{"compound": "TaNbSe", "space_group": "P4mm", "method": "MS2", "DOS within ~0.2 eV of E_F [states/eV per atom]": 0.596}
{"compound": "Fe2NiSn", "space_group": "P4/mmm", "method": "HSE06", "volume per atom [Å³ per atom]": 14.1}
{"compound": "Ruddlesden-Popper Ca3Ti2O7", "system": "under 5 GPa pressure", "method": "rigid-ion Morse (force field)", "volume per atom [Å³ per atom]": 11.6}
{"compound": "BaSrP2F10", "space_group": "Imm2", "system": "on the lattice of BaSrB2F10", "method": "PBEsol", "calculated smallest valence-to-conduction band gap at the same k-point [eV]": 4.121}
{"compound": "ScBiS3", "space_group": "P-1", "method": "r²SCAN+rVV10", "calculated E_g [eV]": 1.73}
{"compound": "ordered IrRh2Al1.5Ga1.5", "space_group": "Pmmm", "system": "uniaxial ε_[100] = +2.4%, ε_⊥ = 0", "method": "HSE06", "calculated E_g [eV]": 0.00}
{"compound": "SnSc6Te10", "space_group": "R-3m", "system": "+3% biaxial strain in the (0001) plane, other dimensions held", "method": "r²SCAN+D3(BJ)", "mean in-plane stress σ_∥ (positive = tensile) [GPa]": 2.533}
{"compound": "ordered MgSnP1.5As0.5", "space_group": "C2", "method": "MN15-L", "CBM effective mass [m_e]": 0.35}
{"compound": "indium bismuthide (InBi)", "space_group": "Fm-3m", "method": "r2SCAN", "compression modulus [GPa]": 48}
{"compound": "Ag3In2", "space_group": "Fddd", "method": "r2SCAN", "remark": "doubtful", "relative energy vs. the P-3m1 polymorph [meV per atom]": 53.00}
{"compound": "Na2FeC5N6H4O3", "space_group": "Pnnm", "system": "-3% biaxial strain in the (001) plane, other dimensions held", "observed": "unstrained Na2FeC5N6H4O3 (Pnnm): optical gap = 2.5 eV (single crystal, along c, 100 K, polarized absorption)", "method": "LDA", "calculated E_g [eV]": 2.31}
{"compound": "PbTiTeO6", "space_group": "P-6c2", "method": "MACE-MPA-0 (machine-learned potential)", "elastic modulus C44 [GPa]": 21.26, "ν_VRH": 0.330, "v_L (polycrystal) [km/s]": 4.694, "polycrystalline transverse sound velocity [km/s]": 2.365, "Debye characteristic temperature from elastic data [K]": 322.5}